Crystal; Symmetry; System; experimental value; Functional; Result
Tc; Fm-3m; -; Tc (hexagonal, P63/mmc): Debye temperature = 422 K; rVV10; θD from the mean sound velocity 468.6 K
YZr3B8; P6/mmm; -; -; PBEsol; "transverse sound velocity vt of the polycrystalline aggregate 6.156 km/s; θD from the mean sound velocity 918.3 K"
beta-LuBO3; -; -; -; r2SCAN; computed band gap 5.80 eV
cubic SnMg2; -; (001)-plane biaxial strain: +1.5%; -; PET-MAD-S 1.6 (machine-learned potential); "elastic strain energy 3.311 meV/atom; direction-averaged in-plane stress σip (positive for tension) 1.335 GPa"
CdAs2; I4122; at 1 GPa; "CdAs2 (I4122) at ambient pressure: a = 7.954, c = 4.678 Å; CdAs2 (tetragonal, I4122) at ambient pressure: density = 5.8 g/cm³"; PBEsol; "lattice parameter a 7.882 Å; c-axis length 4.662 Å; mass density 6.014 g/cm³; mean nearest-neighbor separation 2.524 Å; minimum first-shell distance around Cd 2.672 Å; maximum first-shell bond length around cadmium 2.672 Å"
zinc blende AlAs; F-43m, #216; 2 GPa; -; r2SCAN; hole effective mass mh* harmonically averaged over directions 0.274 m₀
InScN2; R3m, #160; -; -; revPBE; effective mass of electrons 0.21 m₀
VZrC2; P4/mmm, #123; -; -; SevenNet-l3i5 (machine-learned potential); E_f -0.38 eV atom⁻¹
BiRbS2; R-3m, #166; -; -; PBEsol; "lowest Γ-point phonon frequency excluding acoustic modes (imaginary reported as negative) 53.57 1/cm; average κL at 300 K 1.841 W/(m·K); phonon thermal conductivity κph in the plane normal to c at 300 K 2.015 W/(m·K); directionally averaged lattice thermal conductivity at 300 K without isotope scattering 1.844 W/(m·K)"
TaNb3; Fm-3m; -; -; PET-OMAD-S (machine-learned potential); E_f 0.00 eV atom⁻¹
ZrTiN2; P-6m2, #187; -; -; PBEsol; volume per atom 10.6 A^3/atom
Ti2ScN; P63/mmc; -; -; r2SCAN; D(E) averaged from about 0.2 eV below to about 0.2 eV above EF 0.974 states/eV per atom
CsCl-type RuSi; Pm-3m; -; -; r2SCAN; "λe-ph 0.158; average distance an electron travels between collisions at 300 K 41.92 nm"
HgF2; Fm-3m; -; -; GW (G0W0 from PBE); computed minimum direct band gap 2.666 eV
ferroelectric NbLiO3; -; 4 GPa; NbLiO3 (R3c) at ambient pressure: volume = 10.63 Å³/atom (293 K, diffraction); LAK; volume per atom 10.6 A^3/atom
c-BN; -; uniaxially strained by +1.5% along [110]; unstrained BN (F-43m): volume = 5.91 Å³/atom (diffraction); PET-OMat-S (machine-learned potential); volume per atom 6.0 A^3/atom
fcc Cu; -; -; a = 3.615 Å (291 K, X-ray diffraction), density = 8.94 g/cm³ (ccp, 293 K); PBEsol; "lattice parameter a 3.564 Å; mass density 9.322 g/cm³; mean nearest-neighbor separation 2.520 Å; minimum first-shell distance around Cu 2.520 Å; maximum first-shell bond length around copper 2.520 Å"
Li2CN2; I4/mmm, #139; (001)-plane biaxial strain: -3%; -; PBEsol; "hole effective mass mh* harmonically averaged over directions 1.069 m₀; GH 15.34 GPa; isotropic Young's modulus in the Voigt–Reuss–Hill (VRH) scheme 42.39 GPa; second-order elastic constant C11 68.65 GPa; second-order elastic constant C12 40.12 GPa"
Zr3CN2; I4/mmm; -; -; PBEsol; E_f -1.63 eV atom⁻¹
SnPtO2; R-3m, #166; -; -; PBEsol; bulk modulus 128 GPa
AlGaN2; R3m, #160; -; -; revPBE+D3(BJ); hole effective mass mh* harmonically averaged over directions 0.519 m₀
α-Ti; P63/mmc; -; volume = 17.66 Å³/atom (diffraction); LDA; volume per atom 16.1 A^3/atom
NbHfSi; P3m1, #156; -; -; PBEsol; "second-order elastic constant C13 111.4 GPa; second-order elastic constant C33 237.2 GPa; second-order elastic constant C44 66.59 GPa; intraband plasma frequency ωp (isotropic average) 4.430 eV; bare in-plane plasma frequency ωp,ab 4.811 eV; intraband plasma energy for polarisation parallel to the c axis 3.547 eV"
alpha-GeTe; R3m, #160; uniaxially strained by -2% along [1-100]; -; PBE; computed minimum direct band gap 0.831 eV